Simulation summary

1. YSc4N5 [Immm], -1% biaxial strain in the (100) plane: DFT (PBE) volume 12.0 Å³ per atom
2. LiGaTe2 [R3m]: DFT (PBE) (remark: doubtful) stiffness matrix element C44 7.88 GPa, ν_VRH 0.344, polycrystalline longitudinal sound velocity 2.816 km/s, isotropic aggregate V_S 1.373 km/s, Debye temperature from elastic constants 146.8 K
3. PbSrZrSnO6 [P4/mmm]: DFT (PBEsol) calculated band gap 1.99 eV
4. otavite (CdCO3): DFT (PBEsol) lowest zone-centre optic mode frequency (negative when imaginary) 90.16 1/cm
5. Zn2GaSc3O8 [R-3m]: DFT (PBEsol) hole eff. mass (directional harmonic avg.) 1.437 m_e, Voigt–Reuss–Hill shear modulus 73.05 GPa, Young's modulus (Voigt–Reuss–Hill average) 191.0 GPa, stiffness matrix element C11 280.9 GPa, stiffness matrix element C12 118.7 GPa
6. rock-salt CdTe [Fm-3m]: PET-OMAD-S (machine-learned potential) polycrystalline longitudinal sound velocity 3.221 km/s, isotropic aggregate V_S 1.670 km/s, Debye temperature from elastic constants 185.7 K [experiment: CdTe (sphalerite, F-43m): Debye temperature 164 K (0 K); CdTe (zincblende, F-43m): longitudinal speed of sound 3.4 km/s (300 K), transverse speed of sound 1.7 km/s (300 K)]
7. Ni2Si [P-62m], 5 GPa: DFT (r2SCAN) volume 10.5 Å³ per atom [experiment: Ni2Si (P63/mmc) at ambient pressure: volume 10.22 Å³/atom (diffraction)]
8. FeTi2Te3Se [Cm]: DFT (PBEsol) formation energy -0.64 eV per atom
9. KLaNb2O6 [P4/mmm]: MACE-MPA-0 (machine-learned potential) lowest zone-centre optic mode frequency (negative when imaginary) -51.52 1/cm
10. Ru2NiAl3 [Cmmm], (001) biaxial strain, ε_∥ = +1.5%, ε_⊥ = 0: DFT-LDA (remark: doubtful: the average over energy may be far from the value at the Fermi level itself, and can even change the other way) electronic DOS in a window of about ±0.2 eV centered on the Fermi energy 0.278 states/eV per atom
11. Pb3F5I [Cmc21], at 4.5 GPa: PET-OMat-S (machine-learned potential) volume 19.0 Å³ per atom
12. In3Al2As5 [Cm], biaxial ε_∥ = +1.5%, (001) plane: DFT (PBEsol) volume 26.3 Å³ per atom
13. Sr2RuSnO6 [P4/mmm]: SCAN (remark: not the ground state; doubtful: it includes the strain energy of another functional's geometry) formation energy -2.24 eV per atom
14. SrGa2Al2 [C2/m]: DFT (PBEsol) unit-cell edge length a 11.85 angstrom, length of lattice vector b 4.416 angstrom, c-axis lattice parameter 8.845 angstrom, mass density 4.364 g/cm3, average nearest-neighbor distance ⟨d_NN⟩ 2.744 angstrom, β angle of the conventional unit cell 112.4 deg
15. LaYAl2O6 [R32]: MACE-MPA-0+D3(BJ) (machine-learned potential) formation energy -3.56 eV per atom
16. KFeCl3 [Pnma], biaxial ε_∥ = -1.5%, (010) plane: MACE-MPA-0 (machine-learned potential) volume 24.6 Å³ per atom [experiment: unstrained KFeCl3 (Pnma): volume 23.70 Å³/atom (diffraction)]
17. Na5Cl4Br [R-3m]: LDA (VWN) calculated E_g (direct) 3.932 eV
18. B2 IrAl [Pm-3m], -1% [111] uniaxial strain: DFT-LDA ΔE vs. the undeformed cell 1.563 meV/atom, uniaxial tensile stress (negative in compression) -3.788 GPa
19. SrHfSe3 [P4mm]: AM05 (remark: doubtful: the gap is so narrow that the bands may be inverted) hole eff. mass (directional harmonic avg.) 0.616 m_e
20. MgCd2ZnO4 [Pm], biaxial ε_∥ = +3.6%, (001) plane: MACE-MPA-0 (machine-learned potential) volume 14.9 Å³ per atom
21. zincblende MoN: PBE+D3(BJ) volume 12.3 Å³ per atom [experiment: MoN (P63mc): volume 10.01 Å³/atom (diffraction)]
22. TmNiSb [F-43m]: DFT (r2SCAN) electronic DOS in a window of about ±0.2 eV centered on the Fermi energy 2.827 states/eV per atom, mean Fermi velocity ⟨v_F⟩ 0.477 10⁵ m/s, near-E_F spin polarization -93.22 %, maximum atom-resolved spin moment 1.657 μB
23. Pb4Al2TaNbO12 [I4/mmm], keeping the Ba4Al2TaNbO12 lattice: r²SCAN+rVV10 Voigt–Reuss–Hill shear modulus 98.02 GPa, Young's modulus (Voigt–Reuss–Hill average) 243.1 GPa, stiffness matrix element C11 304.3 GPa, stiffness matrix element C12 86.23 GPa, stiffness matrix element C13 99.96 GPa
24. stannite-type Cu2MnSnS4: MACE-MPA-0 (machine-learned potential) volume 20.6 Å³ per atom